Computed values

Crystal	Symmetry	Case	Method	Remark	Result	experiment
Ba2H3NS6	P-62m, hexagonal	-	DFT (r2SCAN)	-	energy of formation -0.76 eV/atom	-
GaAl2N3	P63mc, hexagonal	-	DFT (PBE)	-	lattice constant a 3.159 Å; lattice constant c 15.32 Å; density 4.158 g/cm³; mean distance to the nearest neighbour 1.917 Å; shortest distance from N to its first shell of neighbours 1.911 Å; longest distance from N to its first shell of neighbours 1.988 Å	-
Pt2Cu3	R-3m, rhombohedral	-	PET-OMat-S (machine-learned potential)	without LO-TO splitting	top optical phonon 247 cm-1	-
Sn5Ge3	Cm, monoclinic	38% unlike-species pairs, Cm ordering	DFT (PBEsol)	-	density of states within about 0.2 eV of the Fermi level 0.127 states/eV per atom; energy relative to the Cm order with 75% unlike pairs 29.27 meV/atom	-
Ca2CoVO6	P4/mmm, tetragonal	-	DFT (PBE)	-	net moment 0.16 μB/atom	-
Bi2O2Se	I4/mmm, tetragonal	under biaxial strain of +3.6% in the (110) plane	DFT (PBE)	without LO-TO splitting	top optical phonon 435 cm-1	-
InAlPSb	Pmm2, orthorhombic	-3% axial strain in the [001] direction	DFT (PBE)	-	calculated smallest direct gap 0.419 eV	-
PdNi7Ge4Si4	Pm	-0.8% uniaxial strain along [001]	DFT (PBEsol)	-	density of states within about 0.4 eV of the Fermi level 0.287 states/eV per atom; energy relative to the unstrained cell 0.305 meV/atom; uniaxial stress, positive in tension -1.025 GPa	-
Na3LiZn2S4	Imm2, orthorhombic	+0.8% axial strain in the [100] direction	DFT (PBEsol)	-	mean electron mass 0.22 m_e	-
CdHgO2	P4/mmm, tetragonal	(001) in-plane biaxial strain of +3%, no out-of-plane cell relaxation	DFT (PBE)	-	density of states within about 0.2 eV of the Fermi level 0.165 states/eV per atom; mean Fermi velocity 3.436 10⁵ m/s; mean in-plane stress, positive in tension 6.044 GPa	-
Mn2FeCo3Ni6	Pmm2	-	MEAM (force field)	-	bulk modulus 189 GPa	-
Hg2Zn5S6Te	R3m, rhombohedral	under biaxial strain of +2% in the (0001) plane	SevenNet-l3i5 (machine-learned potential)	-	volume 24.0 Å³/atom	-
MgSc2S4	Fd-3m	-3% biaxial strain in the (001) plane	PET-OMat-S (machine-learned potential)	-	energy relative to the unstrained cell 9.595 meV/atom; mean in-plane stress, positive in tension -2.439 GPa	-
Gd3Hg4Ge	I4/mcm, tetragonal	-	PBE+U	-	net moment 2.80 μB/atom	-
α-Mg	-	initial structure: hcp	DFT (PBE)	-	bulk modulus 37 GPa	bulk modulus = 35.6 GPa (experimental value quoted from the AIP Handbook)
Hf2NbTiO8	P-42m, tetragonal	-	MACE-MPA-0 (machine-learned potential)	-	elastic constant C11 314.2 GPa; elastic constant C12 191.1 GPa; elastic constant C13 134.1 GPa; elastic constant C33 438.8 GPa; elastic constant C44 -85.97 GPa	-
FeMo2	P-3m1	P-3m1 order with 42% unlike pairs	DFT (LDA)	-	net moment 0.65 μB/atom	-
PbBaZr2O6	P4/mmm	+2% uniaxial strain along [100]	DFT (PBEsol)	-	energy relative to the unstrained cell 4.525 meV/atom; uniaxial stress, positive in tension 5.104 GPa	-
4H-ZnSe	-	under biaxial strain of +1.2% in the (0001) plane	DFT (PBEsol)	-	volume 22.8 Å³/atom	unstrained ZnSe (F-43m): volume = 22.55 Å³/atom (diffraction)
GaAlAs2	P3m1, trigonal	-	DFT (PBEsol)	-	bulk modulus 71 GPa	-
MnS	P63/mmc	-	DFT (r2SCAN)	-	net moment 0.00 μB/atom	-
B2 LiAu	-	-	DFT (PBE)	doubtful	mean Fermi velocity 11.09 10⁵ m/s	-
CuMnO2	P-1, triclinic	under biaxial strain of +1.2% in the (100) plane	vdW-DF-cx	-	volume 11.3 Å³/atom	unstrained CuMnO2 (C2/m): volume = 11.38 Å³/atom (diffraction)
monoclinic InSe	-	under biaxial strain of +0.75% in the (010) plane	PET-OMAD-S+D3(BJ) (machine-learned potential)	without LO-TO splitting	top optical phonon 215 cm-1	unstrained InSe (gamma (layered), R3m): highest zone-centre phonon = 227 cm⁻¹ (Raman)